First-principles data

PbSnTe4 in P3m1 / r2SCAN+rVV10 / crystallographic density D_x: 7.25 g/cm3 / energy relative to the most stable decomposition products: 141 meV atom⁻¹ / E_coh per atom: 2.88 eV atom⁻¹ / total density of states (TDOS) at E_F: 0.63 per eV per atom
Ag2GeS3 in Cmc2_1 / r2SCAN+rVV10 / frequency of the softest optical mode at the Brillouin-zone center: 23 1/cm / frequency of the highest phonon mode: 444 1/cm
CeNi4Ga in Cmmm / phonons alone in PBEsol, at 300 K / electronic mean free path ℓ at T = 300 K: 4.6 nm
Cs2PtO in P4/mbm / PET-MAD, harmonic (on a structure that the potential relaxed and DFT didn't) / lowest zone-center optical phonon frequency (MLIP, imaginary shown as negative): 33 1/cm / ω_max(Γ) (MLIP, no LO-TO splitting): 560 1/cm / MLIP-predicted frequency of the softest cell-doubling mode (negative for an unstable mode): -32 1/cm / frequency of the most unstable phonon mode with a machine-learned interatomic potential (negative, or 0 if all modes are stable): -32 1/cm / MLIP maximum phonon frequency: 651 1/cm
Cs2YAcO4 in P3m1 / DFT-PBEsol / total magnetic moment per atom: 0.00 μB per atom
CsNb(PO4)2 in P21/m / DFT-r2SCAN / mean atomic volume: 17.2 A^3/atom [experiment: CsNb(PO4)2 (C2/m): volume 16.70 Å³/atom (diffraction)]
AgRa2O3 in C2/m / r2SCAN with independent particles and r2SCAN's gap, where absorption reaches 1 per μm (remark: by direct transitions alone, 0.11 eV above the indirect gap) / photon energy at α = 1 × 10⁴ cm⁻¹: 0.76 eV
RbNa2Au3Bi2 in R-3m / r2SCAN+rVV10 / mean atomic volume: 27.5 A^3/atom
Li2Pd2Sn in R-3m, wavelength: 633, thickness: 10 / PBE, for the best-conducting or the mean polarisation / lowest plasmon energy for the most conductive or the average polarisation: 12.06 eV
Cu3VSe4 in Pmn21 / DFT-r2SCAN / total magnetic moment per atom: 0.00 μB per atom
shandite (Ni3Pb2S2) / DFT-r2SCAN / enthalpy of formation: -0.38 eV atom⁻¹
Zr2NbC3 in P-3m1 / PBEsol, at 300 K with vibrations / finite-temperature volume V at 300 K (DFT-PBEsol, vibrations included): 12.20 A^3/atom
ordered TlI1.5Br0.5 in I4mm / r2SCAN+rVV10 / static ε_r: 19.6
ordered Na0.5Li2.5As in P4/mmm / DFT-r2SCAN / crystallographic density D_x: 2.81 g/cm3 / energy relative to the most stable decomposition products: 33 meV atom⁻¹ / E_coh per atom: 2.58 eV atom⁻¹
CsLiHgS2 in I-4m2 / G0W0 with spin-orbit coupling / computed band-gap energy: 2.70 eV
WC-type osmium monoboride / DFT-HSE06 / mean atomic volume: 10.2 A^3/atom
FeGaAs2 in I-42d / DFT-r2SCAN / electron effective mass for density of states calculations: 1.36 m_0 / smallest principal value of the conduction-band effective mass tensor: 0.86 m_0 / maximum directional electron effective mass: 6.35 m_0 / energy separation to the next conduction band at the CBM: 0.13 eV / density of states effective mass of holes m_dh: 1.89 m_0 / m_h* along the lightest direction: 0.56 m_0
KAlH2F2 in Pc / r2SCAN+rVV10 / crystallographic density D_x: 2.43 g/cm3 / E_coh per atom: 3.81 eV atom⁻¹
Y3TiBi5 in P6_3/mcm / r2SCAN+rVV10 / crystallographic density D_x: 9.28 g/cm3 / energy relative to the most stable decomposition products: 70 meV atom⁻¹ / E_coh per atom: 4.17 eV atom⁻¹ / total density of states (TDOS) at E_F: 0.35 per eV per atom
Ra2CuCd in R3m / DFT-r2SCAN / α²F-weighted log-average phonon energy from r2SCAN: 5.7 meV / λ⟨ω²⟩ (r2SCAN): 19 meV²
rubidium zirconate in Cmcm / DFT-r2SCAN / crystallographic density D_x: 4.39 g/cm3 / energy relative to the most stable decomposition products: -48 meV atom⁻¹ / E_coh per atom: 5.28 eV atom⁻¹
Sr2Si2I in P6_3/mmc / r2SCAN+rVV10 / mean atomic volume: 28.2 A^3/atom
CaPdAu in Pnma / r2SCAN, for the best-conducting or the mean polarisation / lowest plasmon energy for the most conductive or the average polarisation: 8.01 eV
Pd2PtSe2Br2 in Immm / r2SCAN+rVV10 / mean atomic volume: 23.6 A^3/atom